Q: What does PBEsol+SOC give for MoCo₃Al₂ (space group P4/mmm, tetragonal)?
A: The mean density of states in a window of roughly ±0.2 eV centred on EF is 0.492 states/eV per atom.

Task: estimate the SevenNet-0 (machine-learned potential) result for the point defect In_Ga (site 1 of 4) in Ga₄Al₄NP₇ (space group P1, triclinic) (1-in-8 replacement).
Answer: substitution energy 0.59 eV

Task: estimate the DFT-PBEsol result for the point defect Au_Ag (11-fold site) in La₂Ag₃Cu₂ (space group C2/m, monoclinic) (1-in-12 replacement).
Answer: mean density of states in a window of roughly ±0.4 eV centred on EF 0.601 states/eV per atom

Task: estimate the SevenNet-l3i5+D3(BJ) (machine-learned potential) result for MgSn₄ZnO₆ (space group Cm, monoclinic).
Answer: formation enthalpy -1.45 eV per atom

Q: What does optB88-vdW give for the Cs₂PdHgCl₆(100) surface (space group I4/mmm, tetragonal) (14.8 Å thick) (remark: doubtful: it includes the strain energy of another functional's geometry)?
A: The surface energy per unit area is 0.31 J m-2.

Task: estimate the PET-MAD-S 1.6 (machine-learned potential) result for the neutral point defect V_Pd in TiPt₉Pd₂ (space group P4/mmm, tetragonal) (24-atom supercell, referenced to the pure elements).
Answer: formation energy E_f 0.90 eV

Task: estimate the DFT-PBEsol result for the KSmS₂(112̄0) surface (space group R3̄m, rhombohedral) (4.1 Å thick).
Answer: mean density of states in a window of roughly ±0.2 eV centred on EF 1.951 states/eV per atom, spin polarisation near the Fermi level 100 % and largest single-site spin moment (m_max) 5.197 μ_B

Task: estimate the r2SCAN+rVV10 result for a sheet of PbBi₂S₄ (space group R3̄m, rhombohedral) (2 ML).
Answer: cleaving energy 0.28 J m-2

Task: estimate the DFT-PBEsol result for a neutral Sc vacancy (next to 2 Ge, 10 Sc and 3 Te) in Sc10Ge3Te3 (space group P-62m) (32-atom cell, from the pure elements).
Answer: formation energy E_f 1.87 eV

Task: estimate the HISS result for the Nb₅In₂(100) surface (space group C2/m, monoclinic) (9.9 Å thick).
Answer: work function Φ 3.70 eV

Task: estimate the r2SCAN+SOC result for Re substituting for Ge in A15 V3Ge (space group Pm-3n) (1 in 8) (remark: doubtful: it includes the strain energy of another functional's geometry).
Answer: substitution energy 0.33 eV

Q: What does DFT-HSE06 give for Sc₄ZrN₄ (space group I4/m, tetragonal)?
A: The computed VBM–CBM gap is 0.00 eV.

Task: estimate the DFT-PBEsol result for a neutral F interstitial in Rb2CaZnF6 (space group Fm-3m) (40-atom cell).
Answer: computed largest spacing between adjacent energy levels near the Fermi level 5.218 eV and computed E_LUMO − E_HOMO 0.301 eV

Q: What does DFT-r2SCAN give for a neutral Pd vacancy (site 4 of 4) in Pd9CuIn2 (space group P4/mmm) (24-atom cell)?
A: The average nearest-neighbor outward relaxation at the defect site is -0.042 Å and the largest host-atom relaxation distance is 0.144 Å.

Q: What does DFT-HSE06 give for Rb₃CrF₆ (space group Fm3̄m, cubic)?
A: The formation enthalpy is -3.00 eV per atom.

Task: estimate the DFT-r2SCAN result for the CaCuBi(101̄0) surface (space group P6̄2m, hexagonal) (18.6 Å thick).
Answer: surface energy per unit area 0.70 J m-2

Task: estimate the r2SCAN+SOC result for SrMgHfPt₂ (space group I4̄m2, tetragonal) (remark: doubtful: it includes the strain energy of another functional's geometry).
Answer: formation enthalpy -0.87 eV per atom

Q: What does vdW-DF2 give for the point defect P_S (site 2 of 8) in TiMo₂VS₈ (space group P3m1, trigonal) (1-in-24 replacement)?
A: The mean density of states in a window of roughly ±0.4 eV centred on EF is 0.283 states/eV per atom, the spin polarisation near the Fermi level is -5.84 %, the net μ_spin per cell is 3.648 μ_B and the largest single-site spin moment (m_max) is 0.929 μ_B.

Task: estimate the mBEEF result for Nb₄SnC₂P (space group P6̄m2, hexagonal).
Answer: mean density of states in a window of roughly ±0.2 eV centred on EF 0.420 states/eV per atom

Task: estimate the HSE06+D3(BJ) result for the point defect Sb_Si in ordered SiS₀.₅Se₁.₅ (space group Cm, monoclinic) (12.5% Sb-doped) (remark: doubtful: the cells may be in different spin or electronic states, so their differences needn't come from the stated change).
Answer: computed largest spacing between adjacent energy levels near the Fermi level 1.069 eV and computed E_LUMO − E_HOMO 0.000 eV

Q: What does DFT-PBEsol give for the FeCo₂Ni₂(112̄0) surface (space group R3m, rhombohedral) (6.1 Å thick)?
A: The surface energy per unit area is 2.75 J m-2.

Q: What does revTPSS give for the KAuTe₂(100) surface (space group P4/mbm, tetragonal) (16.1 Å thick)?
A: The EA is 4.20 eV.

Q: What does DFT (LDA) give for the WCo₂Pt(100) surface (space group I4̄m2, tetragonal) (7.3 Å thick) (remark: doubtful: it includes the strain energy of another functional's geometry)?
A: The surface energy per unit area is 3.48 J m-2.

Q: What does DFT-HSE06 give for S substituting for Te in AgInTe2 (space group I-42d) (1 in 16)?
A: The computed largest spacing between adjacent energy levels near the Fermi level is 0.963 eV and the computed E_LUMO − E_HOMO is 0.963 eV.
In the lab, undoped AgInTe2 (I-42d) shows a band gap of 1.04 eV.

Q: What does DFT-PBEsol give for the neutral point defect Ni_Si in CaNi₃Si₂ (space group P6/mmm, hexagonal) (36-atom host supercell)?
A: The mean density of states in a window of roughly ±0.4 eV centred on EF is 0.548 states/eV per atom.

Task: estimate the HISS result for the neutral point defect Cu_Al in Pt₃AgCu₂Al₂ (space group Pmmm, orthorhombic) (32-atom host supercell).
Answer: mean density of states in a window of roughly ±0.4 eV centred on EF 0.190 states/eV per atom

Task: estimate the N12-SX result for a sheet of WMo2Se4Te2 (space group Cm) (1 layer).
Answer: computed VBM–CBM gap 1.81 eV

Task: estimate the r2SCAN+D3(BJ) result for ordered WTe₀.₂₅S₁.₇₅ (space group Pm, monoclinic).
Answer: average bond length from Te to its 3 closest atoms 2.812 Å and average bond length from S to its 3 closest atoms 2.433 Å

Q: What does vdW-DF-cx give for the ordered Cd₀.₅Zn₀.₅O(100) surface (space group Pna2₁, orthorhombic) (14.7 Å thick) (remark: doubtful: it includes the strain energy of another functional's geometry)?
A: The surface energy per unit area is 1.15 J m-2.

Q: What does r2SCAN50 give for YHBrI (space group P-6m2)?
A: The computed largest spacing between adjacent energy levels near the Fermi level is 6.450 eV and the computed E_LUMO − E_HOMO is 6.450 eV.

Task: estimate the PBEsol+DMFT result for the Co₂Al₃(101̄1) surface (space group R3̄m, rhombohedral) (7.1 Å thick).
Answer: maximum long-time d-shell magnetic moment in the paramagnetic phase 1.040 μ_B, highest instantaneous on-site magnetic moment of the d electrons 1.623 μ_B and quasi-particle mass in units of the bare band mass 2.143

Q: What does DFT-PBEsol give for a (100) film of Ru₂Co₃ (≈11-Å-thick layer, film plane {211} in the underlying cubic frame, outermost Ru exchanged for Ag) (remark: doubtful)?
A: The mean density of states in a window of roughly ±0.2 eV centred on EF is 1.390 states/eV per atom, the spin polarisation near the Fermi level is -17.77 % and the largest single-site spin moment (m_max) is 1.509 μ_B.